| formula | space group | system | functional | result | experimental value |
|---|---|---|---|---|---|
| Pb<sub>4</sub>Zr<sub>2</sub>Sb<sub>2</sub>O<sub>13</sub> | Imm2 | under uniaxial strain of -3.6% in the [100] direction, other dimensions fixed | PET-OMat-S (machine-learned potential) | E(ε) − E(0) 14.42 meV per atom; uniaxial stress (+ tensile, − compressive) -9.031 GPa | - |
| Ca<sub>3</sub>FeN<sub>3</sub> | P6<sub>3</sub>/m | (0001) biaxial strain, ε = +1% | DFT (PBEsol) | net spin moment 0.00 μB/atom | - |
| GeC<sub>2</sub>O<sub>6</sub> | C222 | - | DFT (PBE) | mean atomic volume 10.7 Å3/atom | - |
| AgGaSSe | Pm | - | DFT-LDA | E<sub>f</sub> -0.33 eV/atom | - |
| La<sub>3</sub>PrO<sub>4</sub>Cl<sub>4</sub> | I4mm | - | MACE-MPA-0 (machine-learned potential) | E<sub>f</sub> -3.30 eV/atom | - |
| NbAu<sub>7</sub> | Im-3m | - | DFT (PBEsol) | DOS within ~0.2 eV of E<sub>F</sub> 1.425 states/eV per atom | - |
| NbWMo<sub>2</sub>S<sub>8</sub> | P3m1 | under uniaxial strain of +1.5% in the [1-100] direction, other dimensions fixed | rev-vdW-DF2 | calculated bandgap 0.00 eV | - |
| LaAg | Pm-3m | - | CHGNet 0.3.0 (machine-learned potential) | arithmetic mean of the Voigt and Reuss shear moduli 5.94 GPa; Young's modulus (Voigt–Reuss–Hill average) 17.13 GPa; stiffness matrix element C11 54.32 GPa; stiffness matrix element C12 46.50 GPa; stiffness matrix element C44 7.86 GPa; isotropic Poisson ratio (VRH) 0.442 | C11 = 60.3 GPa (270 K, elastic constant measurement), C12 = 43.2 GPa (270 K, elastic constant measurement), C44 = 20.9 GPa (270 K, elastic constant measurement) |
| V<sub>2</sub>Mo<sub>2</sub>O<sub>11</sub> | R-3m | - | r²SCAN+D3(BJ)-ATM | calculated bandgap 0.93 eV | - |
| PtPdGeSi | Pmn2<sub>1</sub> | at the lattice parameters of PtNiGeSi | LAK | DOS within ~0.2 eV of E<sub>F</sub> 0.195 states/eV per atom | - |
| 1T-RhTe<sub>2</sub> | P-3m1 | (0001) biaxial strain, ε = -2.4% | PBE+rVV10L | mean atomic volume 23.7 Å3/atom | unstrained RhTe2 (Pa-3): volume = 22.27 Å³/atom (diffraction) |
| InGaAlP<sub>3</sub> | Cm | (100) biaxial strain, ε = +1.5% | DFT (PBE) | d<sub>max</sub> from Ga to its first coordination shell 2.437 Å; (100) out-of-plane strain -0.822 % | - |